Simulation summary

DFT-PBEsol predicts that hexagonal C2GaMo3 (space group P63/mmc) (using the Cr3GaC2 cell parameters) has a near-Fermi-level density of states (DOS, window half-width ≈ 0.4 eV) of 0.575 states/eV per atom, a Voigt–Reuss–Hill shear modulus of 190.2 GPa, a Young's modulus (Voigt–Reuss–Hill average) of 510.5 GPa, an elastic constant C11 of 717.9 GPa, an elastic constant C12 of 402.6 GPa and an elastic constant C13 of 478.4 GPa.
BEEF-vdW gives tetragonal Hf3O12RuSr4 (space group P4/mmm) (using the Ba4Hf3RuO12 cell parameters) a near-Fermi-level density of states (DOS, window half-width ≈ 0.4 eV) of 0.134 states/eV per atom, a spin polarization near the Fermi level of -50.84 % and a maximum local spin moment of 1.564 Bohr magnetons.
DFT-PBEsol gives orthorhombic MnMoNb6 (space group Pmmm) a near-Fermi-level density of states (DOS, window half-width ≈ 0.4 eV) of 0.866 states/eV per atom and a relative energy E_rel (reference: I4/mmm ordering) of -2.311 meV/atom.
DFT-r2SCAN gives monoclinic HfO2TiZr2 (space group Pm) (Pm configuration, 46% heteroatomic pairs) a near-Fermi-level density of states (DOS, window half-width ≈ 0.4 eV) of 0.326 states/eV per atom.
DFT-HSE06 gives trigonal Ge4Ir (space group P3121) ((0001) biaxial strain, ε = -4.5%) a near-Fermi-level density of states (DOS, window half-width ≈ 0.4 eV) of 0.201 states/eV per atom, an E_strain of 59.51 meV/atom and a ⟨σ∥⟩ (tension positive) of -13.03 GPa.
DFT-PBEsol gives Nb4Mn4Ni4Tl3Ga (space group P-43m) (on the lattice of Nb4Mn4Ni4Al3Ga) a near-Fermi-level density of states (DOS, window half-width ≈ 0.4 eV) of 0.943 states/eV per atom.
DFT-r2SCAN gives tetragonal CuPt6Sb (space group P4/mmm) (P4/mmm configuration, 67% heteroatomic pairs) (remark: doubtful) a near-Fermi-level density of states (DOS, window half-width ≈ 0.4 eV) of 0.720 states/eV per atom and a relative energy E_rel (reference: Fm-3m ordering) of -5.422 meV/atom.
DFT (LDA) predicts that LiMnAs (space group P4/nmm) has a near-Fermi-level density of states (DOS, window half-width ≈ 0.4 eV) of 0.375 states/eV per atom and a maximum local spin moment of 3.184 Bohr magnetons. As measured, it has an ordered moment of 3.72 μB (for Mn, at 1.6 K, by neutron diffraction, on a powder).
DFT-r2SCAN gives rhombohedral IrMg3O6 (space group R-3) ((0001) biaxial strain, ε = +1%) a near-Fermi-level density of states (DOS, window half-width ≈ 0.4 eV) of 0.624 states/eV per atom, an E_strain of 1.481 meV/atom and a ⟨σ∥⟩ (tension positive) of 2.393 GPa.
BEEF-vdW gives Pt4Ag2InGa (space group P4/mmm) a near-Fermi-level density of states (DOS, window half-width ≈ 0.4 eV) of 0.298 states/eV per atom.
DFT-r2SCAN predicts that rhombohedral Te3Y8 (space group R-3m) (using the Y8Se3 cell parameters) has a near-Fermi-level density of states (DOS, window half-width ≈ 0.4 eV) of 0.960 states/eV per atom.
DFT-PBEsol gives LaCrO4 (space group C2/c) (remark: doubtful: it relaxed to a cell whose proportions differ from the given one's by over 8%) a near-Fermi-level density of states (DOS, window half-width ≈ 0.4 eV) of 0.394 states/eV per atom, a spin polarization near the Fermi level of 96.04 % and a maximum local spin moment of 0.894 Bohr magnetons.
rev-vdW-DF2 gives V2Sn3S6Se4 (space group P3m1) (remark: doubtful: the cells may differ in a second way, such as a distortion that only some of them made, so their differences needn't come from the stated change) a near-Fermi-level density of states (DOS, window half-width ≈ 0.4 eV) of 0.416 states/eV per atom.
DFT-r2SCAN predicts that rhombohedral Co9TiVW (space group R3m) (under biaxial strain of -3.6% in the (11-20) plane, other dimensions fixed) has a near-Fermi-level density of states (DOS, window half-width ≈ 0.4 eV) of 0.815 states/eV per atom and a ⟨σ∥⟩ (tension positive) of -28.34 GPa.
vdW-DF-C09 gives tetragonal GeHfSe4 (space group I41/a) a near-Fermi-level density of states (DOS, window half-width ≈ 0.4 eV) of 0.292 states/eV per atom.
HSEsol predicts that trigonal B4In2PSb5 (space group P3m1) ((0001) biaxial strain, ε = +1.5%) has a near-Fermi-level density of states (DOS, window half-width ≈ 0.4 eV) of 0.271 states/eV per atom.
DFT-r2SCAN gives rhombohedral CeIr3 (space group R-3m) (uniaxial ε_[11-20] = +1.6%, ε⊥ = 0) a near-Fermi-level density of states (DOS, window half-width ≈ 0.4 eV) of 1.462 states/eV per atom, an E_strain of 4.576 meV/atom and a σ_uniaxial (tensile > 0) of 5.369 GPa.
DFT-r2SCAN gives orthorhombic NbSi (space group Cmmm) a near-Fermi-level density of states (DOS, window half-width ≈ 0.4 eV) of 0.484 states/eV per atom.
r²SCAN+D3(BJ) predicts that monoclinic HfPtSn2Te8 (space group P2/m) has a near-Fermi-level density of states (DOS, window half-width ≈ 0.4 eV) of 0.352 states/eV per atom.
PBEsol+SOC predicts that HfNbO4 (space group P-421m) has a near-Fermi-level density of states (DOS, window half-width ≈ 0.4 eV) of 0.558 states/eV per atom.
TM predicts that rhombohedral La3Pd8Pt (space group R-3m) has a near-Fermi-level density of states (DOS, window half-width ≈ 0.4 eV) of 0.576 states/eV per atom.
HLE17 predicts that rhombohedral In3Mg2MnS8 (space group R-3m) has a near-Fermi-level density of states (DOS, window half-width ≈ 0.4 eV) of 0.165 states/eV per atom, a spin polarization near the Fermi level of 94.30 % and a maximum local spin moment of 4.235 Bohr magnetons.
DFT-PBEsol gives monoclinic FeIr4 (space group C2/m) a near-Fermi-level density of states (DOS, window half-width ≈ 0.4 eV) of 0.964 states/eV per atom, a Voigt–Reuss–Hill shear modulus of 196.7 GPa, a Young's modulus (Voigt–Reuss–Hill average) of 491.7 GPa, a maximum local spin moment of 2.384 Bohr magnetons, an isotropic Poisson ratio (VRH) of 0.250 and a vL (polycrystal) of 5.395 km s⁻¹.
TM gives trigonal Au4Ga4Se7Te (space group P3m1) (using the In4Ga4Se7Te cell parameters) a near-Fermi-level density of states (DOS, window half-width ≈ 0.4 eV) of 0.567 states/eV per atom.
DFT-PBEsol predicts that C14 Os2Y ((0001) biaxial strain, ε = +3.6%) has a near-Fermi-level density of states (DOS, window half-width ≈ 0.4 eV) of 1.008 states/eV per atom, an E_strain of 33.22 meV/atom and a ⟨σ∥⟩ (tension positive) of 9.012 GPa.
vdW-DF-cx predicts that hexagonal NbSe2 (niobium(IV) selenide) (space group P63/mmc) has a near-Fermi-level density of states (DOS, window half-width ≈ 0.4 eV) of 0.629 states/eV per atom.
vdW-DF gives Fe3O4 (space group Cmcm) (remark: not the ground state) a near-Fermi-level density of states (DOS, window half-width ≈ 0.4 eV) of 0.968 states/eV per atom, a spin polarization near the Fermi level of -33.01 % and a maximum local spin moment of 3.842 Bohr magnetons. Measurements on Fe3O4 (Fd-3m) find an ordered moment of 4 μB (powder, for Fe, 298 K, A (tetrahedral) site, room temperature uncertain).
rMS-RPBEl gives triclinic La4Pd3Rh (space group P-1) a near-Fermi-level density of states (DOS, window half-width ≈ 0.4 eV) of 0.692 states/eV per atom.
SCAN+rVV10 predicts that monoclinic CoCr6Nb2NiZr2 (space group P2/m) has a near-Fermi-level density of states (DOS, window half-width ≈ 0.4 eV) of 1.204 states/eV per atom.